PET-OMat-S (machine-learned potential) run on HfPdCu intermetallic (space group #129) finished: volume per atom = 16.3 Å³/atom
r2SCAN+D3(BJ) run on niobium sulfide Nb3S2 (space group #139) finished: electronic density of states near the Fermi level (within about 0.4 eV) = 0.522 states/eV per atom
DD-RSH-CAM run on monoclinic Ba2BiTaO6 finished: calculated minimum direct band gap = 4.310 eV [experimental value: Ba2BiTaO6 (R-3): band gap 3.2 eV (film, 40 nm, optical absorption)]
r2SCAN run on Ir2Ru intermetallic (space group #71) (remark: without LO-TO splitting) finished: highest Γ-point phonon frequency = 165 cm⁻¹
r2SCAN run on Ga5P2As3 (space group I-4m2), on the lattice of In5P2As3 (remark: without LO-TO splitting) finished: highest Γ-point phonon frequency = 280 cm⁻¹
PBEsol run on hafnium gallium phosphide Hf2GaP (space group #194) finished: electronic density of states near the Fermi level (within about 0.2 eV) = 0.353 states/eV per atom, Voigt–Reuss–Hill shear modulus = 66.09 GPa, E_VRH = 168.9 GPa, single-crystal elastic constant C11 = 186.9 GPa, single-crystal elastic constant C12 = 92.73 GPa, single-crystal elastic constant C13 = 97.32 GPa
PET-OMat-S (machine-learned potential) run on Ba2CuZn intermetallic (space group #160) (remark: doubtful: it includes the strain energy of another functional's geometry) finished: E_form = -0.13 eV per atom
HSE06 run on Mo2RhAg intermetallic (space group #47), keeping the Mo2RhNi lattice finished: electronic density of states near the Fermi level (within about 0.2 eV) = 0.544 states/eV per atom, ⟨vF⟩ = 5.155 10⁵ m/s
SevenNet-l3i5 (machine-learned potential) run on Ta2CoAl3 intermetallic (space group #166), +0.5% axial strain in the [11-20] direction finished: strain energy = 0.216 meV atom⁻¹, longitudinal stress in uniaxial tension (+) or compression (−) = 0.906 GPa
RPA@r2SCAN run on lithium aluminum sulfide LiAlS2 (space group #166) finished: E_form = -1.37 eV per atom
LDA run on Sr2CuIrIn4 intermetallic (space group #38) (remark: doubtful: it includes the strain energy of another functional's geometry) finished: E_form = -0.40 eV per atom
PBEsol run on chalcopyrite CuGaTe2 (space group #122) finished: lowest zone-center optical phonon frequency (negative if imaginary) = 55.72 cm⁻¹
WC run on palladium nickel silicide PdNiSi2 (space group #123), keeping the PdNiGa2 lattice finished: electronic density of states near the Fermi level (within about 0.2 eV) = 0.410 states/eV per atom, ⟨vF⟩ = 6.480 10⁵ m/s
MACE-MPA-0 (machine-learned potential) run on Nb2W3C2N3 (space group #187) finished: bulk modulus = 325 GPa
M06-SX run on Au2GeSTe2 (space group #156) finished: calculated electronic band gap = 0.00 eV
PET-OMat-S (machine-learned potential) run on beryllium magnesium zinc telluride BeMg2Zn2Te5 (space group #160) finished: lowest zone-center optical phonon frequency (negative if imaginary) = 27.95 cm⁻¹